According to DFT-r2SCAN, a (110) slab of rhodium platinum germanide RhPtGe (F-43m, #216) (6.1 Å thin film) has a mean distance to the nearest neighbour of 2.450 Å, a distance between the film's outermost nuclei of 4.208 Å and a shortest distance between two atoms of 2.403 Å.
According to HSE12s, the (010) surface of WVO4 (Pmn21) (9.4 Å film) (remark: doubtful: it includes the strain energy of another functional's geometry) has a surface energy of 0.86 J/m².
At the r²SCAN+SOC level, the lanthanum platinum phosphide La2Pt8P (Cm, #8) shows a density of states within about 0.4 eV of the Fermi level of 0.438 states/eV per atom.
According to PET-OMat-S+D3(BJ) (machine-learned potential), a neutral Rb vacancy in RbGeF2Cl (P21/m) (40-atom cell, from the pure elements) has a defect formation energy of 3.88 eV.
At the DFT-HSE06 level, Ga_i× in intermetallic Zr6NiGa2 (P-62m, #189) (calculated in a cell of 27 atoms) shows a density of states within about 0.4 eV of the Fermi level of 0.678 states/eV per atom.
At the GAM level, the indium antimonide InSb shows a volume of 38.5 Å³ per atom. In experiments on it, the volume is 33.85 Å³/atom (diffraction).
According to DFT-r2SCAN, Ti_Mo× in titanium molybdenum silicide Ti4MoSi3 (Cmmm, #65) (pure-element reservoirs, 32-atom supercell) has a defect formation energy of -0.10 eV.
According to vdW-DF2, intermetallic WMo2Ru3 (P-6m2, #187) has a density of states within about 0.4 eV of the Fermi level of 0.928 states/eV per atom.
At the r²SCAN+D3(BJ) level, the (100) surface of In3Al2N2P3 (Imm2) (7.5 Å film) shows a surface energy of 1.00 J/m².
At the MACE-MPA-0 (machine-learned potential) level, the (10-11) surface of CaO (P63/mmc) (8.3 Å film) shows a surface energy of 1.12 J/m². When CaO (Fm-3m) is measured, the mean surface energy is 1.31 J/m² (heat of solution).
According to mBEEF, Cl_N in vanadium gallium nitride V3Ga2N (P4_132, #213) (1 out of 4) (remark: doubtful: it includes the strain energy of another functional's geometry) has a substitution energy of 3.61 eV.
According to optB88-vdW, a (100) slab of strontium magnesium platinum germanide SrMg2PtGe (I4mm, #107) (8.8 Å thin film) has a work function of 3.58 eV.